{"compound": "Ca₂Pt₂Hg", "space_group": "Immm, no. 71", "method": "DFT-r2SCAN", "bulk modulus [GPa]": 83}
{"compound": "Pd₅Bi", "space_group": "Cmme, no. 67", "method": "DFT-r2SCAN", "bulk modulus [GPa]": 153}
{"compound": "KLi₂AcBi₂", "space_group": "P-3m1, no. 164", "method": "DFT-r2SCAN", "bulk modulus [GPa]": 23}
{"compound": "NaAgSe", "space_group": "Fddd, no. 70", "system": "no spin", "method": "r2SCAN+rVV10", "bulk modulus [GPa]": 31}
{"compound": "fluorite-type copper dialuminide", "space_group": "Fm-3m, no. 225", "observed": "CuAl2 (I4/mcm): bulk modulus 113.4 GPa (4.2 K, ultrasonic pulse-echo)", "method": "DFT-r2SCAN", "bulk modulus [GPa]": 108}
{"compound": "Li₂PtO₂", "space_group": "Immm, no. 71", "method": "DFT-r2SCAN", "bulk modulus [GPa]": 103}
{"compound": "sodium hexafluorophosphate", "space_group": "R-3, no. 148", "method": "DFT-PBE", "bulk modulus [GPa]": 8}
{"compound": "NaCoIn₅", "space_group": "P4/mmm, no. 123", "method": "DFT-r2SCAN", "bulk modulus [GPa]": 50}
{"compound": "ordered Ba₀.₅Sr₀.₅MoO₃", "space_group": "P4/mmm, no. 123", "method": "DFT-r2SCAN", "bulk modulus [GPa]": 186}
{"compound": "ordered CdSe₀.₅S₀.₅", "space_group": "Pmc2₁, no. 26", "method": "DFT-r2SCAN", "bulk modulus [GPa]": 56}
{"compound": "NiMnRh₂O₆", "space_group": "R3, no. 146", "method": "r2SCAN+U", "bulk modulus [GPa]": 226}
{"compound": "BaSn₂As₂", "space_group": "P6₃/mmc, no. 194", "system": "no spin", "method": "DFT-r2SCAN", "bulk modulus [GPa]": 41}
{"compound": "La₃O₃TeI", "space_group": "P4/nmm, no. 129", "method": "r2SCAN+rVV10", "bulk modulus [GPa]": 47}
{"compound": "Ba₃MoB₂O₉", "space_group": "Cm, no. 8", "method": "DFT-r2SCAN", "bulk modulus [GPa]": 64}
{"compound": "Sc4Ni3Be3Si2", "space_group": "Amm2", "method": "DFT-PBE", "bulk modulus [GPa]": 123}
{"compound": "Y₅Sc₃O₁₂", "space_group": "P-1, no. 2", "method": "DFT-r2SCAN", "bulk modulus [GPa]": 169}
{"compound": "ZrPt₄", "space_group": "I4/m, no. 87", "method": "DFT-PBE", "bulk modulus [GPa]": 216}
{"compound": "RbV2HTe2", "space_group": "P4/mmm", "method": "r2SCAN+rVV10", "bulk modulus [GPa]": 38}
{"compound": "BaAuP", "space_group": "P-6m2, no. 187", "method": "DFT-r2SCAN", "bulk modulus [GPa]": 64}
{"compound": "MnSi(BO3)2", "space_group": "R-3", "method": "r2SCAN+U", "bulk modulus [GPa]": 180}
{"compound": "MoAlB MAB phase", "space_group": "Cmcm", "observed": "bulk modulus 232.9 GPa (layered orthorhombic MoAlB, ceramic, 300 K, resonant ultrasound spectroscopy)", "method": "DFT-PBE", "bulk modulus [GPa]": 211}
{"compound": "BiInTe₂", "space_group": "R-3m, no. 166", "method": "r2SCAN+rVV10", "bulk modulus [GPa]": 37}
{"compound": "TaV₂B₄S", "space_group": "P-6m2, no. 187", "method": "DFT-r2SCAN", "bulk modulus [GPa]": 258}
{"compound": "Tl₂Hg₂CdSe₄", "space_group": "C2/m, no. 12", "method": "r2SCAN+rVV10", "bulk modulus [GPa]": 35}